Ca$_{3}$SiO in Imma, +0.5% [010] uniaxial strain by hybrid DFT (HSE06) → volume 21.0 Å³ per atom [measured: unstrained Ca3SiO (Pnma): volume 20.98 Å³/atom (diffraction)]
L10 NiFe, +3.38% [001]/[100] shear strain by DFT-LDA → net magnetic moment 1.51 μB per atom [measured: unstrained Fe0.5Ni0.5 (alloy, Fm-3m): saturation moment per atom 1.69 μB (experimental value quoted from Swartzendruber et al.)]
Sr$_{4}$CaCd in P4/mmm by DFT (r2SCAN) → bulk modulus 16 GPa
Ti2Mn2Ni2GaAl in P-4m2 by DFT (r2SCAN) → formation energy -0.36 eV per atom
copper gallium oxide in Pna2$_{1}$, -2.4% [001] uniaxial strain by hybrid DFT (HSE06) → computed smallest direct gap 1.339 eV, median energy of the optical transitions 7.134 eV [measured: unstrained CuGaO2 (Pna21): band gap 1.47 eV (powder, diffuse reflectance absorption edge)]
TaVGe in Imma by hybrid DFT (HSE06) → volume 14.9 Å³ per atom
SiSe in Cmc21 by hybrid DFT (HSE06) → computed band gap 1.08 eV
Hf6InGaN in F-43m by HSE12s → computed band gap 0.00 eV